DFT results

1. InBi in P4/nmm, no spin: r2SCAN volume per atom 31.6 Å³ per atom [lab value: InBi (P4/nmm): volume = 29.88 Å³/atom (diffraction)]
2. Ac2CuTcO6 (actinium copper technetium oxide) in No. 14: r2SCAN stabilization energy of the best altermagnetic state over the best non-altermagnetic state 0.6 meV per magnetic atom, average altermagnetic spin splitting 0.016 eV, max. AM spin splitting 0.09 eV